Computed values

According to HSE, Ta<sub>2</sub>Ba<sub>2</sub>Ra<sub>2</sub>O<sub>9</sub> in P-3m1, No. 164 has a calculated least direct gap of 4.78 eV, a density of 7.77 g/cm³ and an energy above competing phases of 52 meV/atom. According to HSE, LiAlC in P63mc has a calculated least direct gap of 3.96 eV. At the r²SCAN level, europium tantalate (EuTaO4) in I4_1/amd shows a calculated least direct gap of 0.61 eV. At the r2SCAN+U level, CrZnTl<sub>2</sub>F<sub>6</sub> in P4/mmm, No. 123 shows a calculated least direct gap of 1.99 eV. According to HSE, Tl4Ba3O5 in R3m has a calculated least direct gap of 2.58 eV. At the r2SCAN+rVV10 level, PtMgY<sub>2</sub>O<sub>6</sub> in P2<sub>1</sub>/c, No. 14 (without spin polarization) shows a calculated least direct gap of 2.67 eV. According to HSE, LaCa<sub>3</sub>Sb<sub>3</sub> in R3c, No. 161 has a calculated least direct gap of 1.08 eV. At the HSE level, KLaW<sub>2</sub>O<sub>8</sub> (potassium lanthanum tungstate) in I-4, No. 82 shows a calculated least direct gap of 5.72 eV. At the PBE0 level, FeSbO<sub>4</sub> (iron antimonate) in I4<sub>1</sub>md, No. 109 shows a calculated least direct gap of 3.88 eV and a density of 6.09 g/cm³. As measured, FeSbO4 (rutile, P42/mnm) has a density of 6 g/cm³ (powder). At the HSE level, Be<sub>2</sub>SiO<sub>4</sub> (beryllium silicate) in I-42d, No. 122 shows a calculated least direct gap of 8.13 eV. In the lab, Be2SiO4 (R-3) shows a band gap of 8.5 eV (single crystal, 300 K, estimate from VUV reflection and luminescence excitation spectra). At the HSEsol level, Ga3PTe3 in Cm shows a calculated least direct gap of 0.43 eV, a calculated band gap with spin-orbit coupling of 0.34 eV, a density of 5.50 g/cm³ and an energy above competing phases of 40 meV/atom. At the HSE level, BiSrLi in P6<sub>3</sub>/mmc, No. 194 shows a calculated least direct gap of 1.20 eV, a density of 5.71 g/cm³ and an energy above competing phases of 12 meV/atom. According to HSE, MnK<sub>2</sub>Te<sub>2</sub> in Ibam, No. 72 has a calculated least direct gap of 3.42 eV. At the HSE level, ordered ScSI<sub>0.5</sub>Cl<sub>0.5</sub> in Pmm2, No. 25 shows a calculated least direct gap of 2.67 eV. At the HSE level, Pb<sub>5</sub>O<sub>4</sub>S in Pmmn, No. 59 shows a calculated least direct gap of 2.03 eV. At the HSE level, MgNa<sub>3</sub>HP<sub>2</sub>O<sub>8</sub> in P-1, No. 2 shows a calculated least direct gap of 6.86 eV, a density of 2.88 g/cm³ and an energy above competing phases of -5 meV/atom.